Calculated properties

Calculations on HfTi2C2 (R-3m) with r²SCAN yield a rigidity modulus of 50 GPa and a Young's modulus of 136 GPa.
With r²SCAN, we obtain for Ca2Ru3Ir2B4 (Fmmm) a rigidity modulus of 84 GPa and a Young's modulus of 217 GPa.
Calculations on Hf₃ScN₄ (#65) with r²SCAN yield a rigidity modulus of 181 GPa and a Young's modulus of 442 GPa.
With r²SCAN, we obtain for WNi4 (I4/m) a rigidity modulus of 105 GPa and a Young's modulus of 279 GPa. As measured, WNi4 (alloy, Fm-3m) has a Young's modulus of 253 GPa (film, nanoindentation).
With r2SCAN+U, we obtain for FeCu₂Na₃O₆ (#12) a rigidity modulus of 58 GPa and a Young's modulus of 144 GPa.
With r²SCAN, we obtain for TaNaB₄ (#191) a rigidity modulus of 127 GPa and a Young's modulus of 298 GPa.
With r²SCAN, we obtain for Ti₂CSe (#194) a rigidity modulus of 125 GPa and a Young's modulus of 302 GPa.
Calculations on calcium scandate (CaSc₂O₄) (#62) with r²SCAN yield a rigidity modulus of 92 GPa and a Young's modulus of 231 GPa.
Calculations on Sr4In3 (C2/c) with r²SCAN yield a rigidity modulus of 15 GPa and a Young's modulus of 37 GPa.
Calculations on Zn₂Sr₂As₃ (#12) with r²SCAN yield a rigidity modulus of 37 GPa and a Young's modulus of 90 GPa.
With r2SCAN+rVV10, we obtain for Ca₂Sr₂As₂O (#139) a rigidity modulus of 44 GPa and a Young's modulus of 106 GPa.
With r²SCAN, we obtain for Ba3Al5 (P63/mmc) a rigidity modulus of 23 GPa and a Young's modulus of 57 GPa.
With r2SCAN+rVV10, we obtain for Zr₄GeTe₅ (#166) a rigidity modulus of 23 GPa and a Young's modulus of 57 GPa.
Calculations on TiNiPr₂O₆ (#14) with r2SCAN+U yield a rigidity modulus of 82 GPa and a Young's modulus of 212 GPa.
With r²SCAN, we obtain for Y₈C₃OS₄ (#166) a rigidity modulus of 80 GPa and a Young's modulus of 194 GPa.
Calculations on NiAs-type ScTe (P63/mmc) with PBEsol yield a rigidity modulus of 38 GPa and a Young's modulus of 96 GPa.
Calculations on Sr4MnTi3O12 (Im-3m) with r2SCAN+U yield a rigidity modulus of 124 GPa and a Young's modulus of 306 GPa.
Calculations on Sc₅Sb₂ (#63) with r2SCAN+rVV10 yield a rigidity modulus of 45 GPa and a Young's modulus of 113 GPa.
With r²SCAN, we obtain for Co₄ZrGdB₄ (#123) a rigidity modulus of 128 GPa and a Young's modulus of 313 GPa.
Calculations on Nb₂Ta₂Ti (#12) with r²SCAN yield a rigidity modulus of 38 GPa and a Young's modulus of 107 GPa.
With r²SCAN, we obtain for Sr3Y4O9 (R32) a rigidity modulus of 51 GPa and a Young's modulus of 134 GPa.
Calculations on Ta2VC3 (C2/m) with r²SCAN yield a rigidity modulus of 220 GPa and a Young's modulus of 528 GPa.
With r²SCAN, we obtain for AlPdCaSi₂ (#119) a rigidity modulus of 56.3 GPa and a Young's modulus of 143 GPa.
Calculations on CoP₂O₇ (#14) with r2SCAN+U yield a rigidity modulus of 52 GPa and a Young's modulus of 131 GPa.